Calculated properties

strontium aluminum niobate (Sr2AlNbO6) (#225)
functional: r²SCAN
unit cell dimension a: 7.787 Å
lab value: a = 7.779 Å (295 K, X-ray powder diffraction)